Computed values

LaO₆SbZn₂ (space group R3̄) was studied in GGA-PBEsol, where its D_calc equals 6.004 g/cm³, its ⟨dNN⟩ equals 2.035 Å, its lattice parameter a equals 5.310 Å, its unit-cell edge length c equals 16.56 Å and its average nearest-neighbor distance at the 9-coordinate Zn site equals 2.483 Å. Within GGA-PBEsol, CsCl-type RuSi (space group Pm3̄m) is found to have a D_calc of 8.664 g/cm³, a ⟨dNN⟩ of 2.524 Å, a lattice parameter a of 2.914 Å and an average nearest-neighbor distance at the 8-coordinate Si site of 2.524 Å. Experiment gives it a density of 8.5 g/cm³ (β, B2) and a = 2.909 Å (CsCl type). Within GGA-PBE, Li₂NbO₆Sb (space group R3) is found to have a D_calc of 4.620 g/cm³, a ⟨dNN⟩ of 1.992 Å, a lattice parameter a of 5.277 Å, a unit-cell edge length c of 14.51 Å and an average nearest-neighbor distance at the 6-coordinate Sb site of 2.023 Å. Within GGA-PBE, antiperovskite Fe₃NPd ((001) in-plane biaxial strain of -2.4%) is found to have a D_calc of 8.566 g/cm³, a ⟨dNN⟩ of 2.056 Å, a shortest N–X distance (X in the first shell) of 1.883 Å, a longest N–neighbour distance in the first coordination sphere of 1.968 Å and an ε⊥ (normal to the (001) plane) of 2.035 %. magnesium tantalate (space group Cmmm) was studied in GGA-PBEsol, where its D_calc equals 7.753 g/cm³, its ⟨dNN⟩ equals 1.950 Å, its lattice parameter a equals 6.614 Å, its b equals 6.728 Å and its unit-cell edge length c equals 9.283 Å. In₂Sb₂Se₃Te₃ (space group R3m) was studied in PBE+D3(BJ), where its D_calc equals 6.455 g/cm³, its ⟨dNN⟩ equals 2.889 Å, its lattice parameter a equals 4.131 Å, its unit-cell edge length c equals 57.07 Å and its average nearest-neighbor distance at the 6-coordinate In site equals 2.864 Å. Al2NP (space group P3m1) was studied in r²SCAN, where its D_calc equals 2.741 g/cm³, its ⟨dNN⟩ equals 2.024 Å, its lattice parameter a equals 3.467 Å, its unit-cell edge length c equals 5.760 Å and its average distance from the Al site to its first coordination shell equals 2.087 Å. Within GGA-PBEsol, AsMnV (space group P4/nmm) ((100) in-plane biaxial strain of +2.25%) (remark: doubtful: the cells may differ in a second way, such as a distortion that only some of them made, so their differences needn't come from the stated change) is found to have a D_calc of 7.406 g/cm³, a ⟨dNN⟩ of 2.473 Å, a shortest V–X distance (X in the first shell) of 2.501 Å, a longest V–neighbour distance in the first coordination sphere of 2.850 Å and an ε⊥ (normal to the (100) plane) of -4.009 %. Within GGA-PBE, LuNi₄Sn (space group F4̄3m) ((001) in-plane biaxial strain of +1.5%) is found to have a D_calc of 10.09 g/cm³, a ⟨dNN⟩ of 2.602 Å, a shortest Ni–X distance (X in the first shell) of 2.467 Å, a longest Ni–neighbour distance in the first coordination sphere of 2.521 Å and an ε⊥ (normal to the (001) plane) of -1.740 %. purple plague (AuAl2) (space group Fm-3m) was studied in GGA-PBEsol, where its D_calc equals 7.715 g/cm³, its ⟨dNN⟩ equals 2.598 Å, its lattice parameter a equals 6.000 Å and its average nearest-neighbor distance at the 4-coordinate Al site equals 2.598 Å. Experiment gives it a density of 7.5 g/cm³ (C1) and a = 6 Å (fluorite, 298 K). CdF₄Ni (space group P4/mmm) was studied in LDA (remark: not the ground state), where its D_calc equals 6.215 g/cm³, its ⟨dNN⟩ equals 2.167 Å, its lattice parameter a equals 3.580 Å, its unit-cell edge length c equals 5.151 Å and its average nearest-neighbor distance at the 8-coordinate Ni site equals 2.147 Å. Within GGA-PBEsol, Cu3Au-type MnPt₃ is found to have a D_calc of 18.32 g/cm³, a ⟨dNN⟩ of 2.738 Å, a lattice parameter a of 3.872 Å and an average nearest-neighbor distance at the 12-coordinate Pt site of 2.738 Å. In the lab, it shows a = 3.897 Å (diffraction). yttrium disilicide (space group P6/mmm) was studied in GGA-PBEsol, where its D_calc equals 4.317 g/cm³, its lattice parameter a equals 4.073 Å and its unit-cell edge length c equals 3.884 Å. Experiment gives it a density of 4.265 g/cm³ (hexagonal, X-ray) and a = 3.85, c = 4.14 Å (AlB2 type). Within GGA-PBEsol, SrAl2ZrO6 (space group R32) is found to have a D_calc of 5.359 g/cm³, a ⟨dNN⟩ of 1.956 Å, a lattice parameter a of 5.261 Å, a unit-cell edge length c of 12.75 Å and an average nearest-neighbor distance at the 3-coordinate Zr site of 2.066 Å. Within GGA-PBEsol, Mo2CoNiSi2 (space group R-3m) is found to have a D_calc of 7.110 g/cm³, a ⟨dNN⟩ of 2.366 Å and an average nearest-neighbor distance at the 10-coordinate Mo site of 2.677 Å. Within GGA-PBEsol, Al₃NP₂ (space group P3m1) is found to have a D_calc of 2.579 g/cm³, a ⟨dNN⟩ of 2.131 Å, a lattice parameter a of 3.604 Å, a unit-cell edge length c of 8.978 Å and an average distance from the Al site to its first coordination shell of 2.206 Å.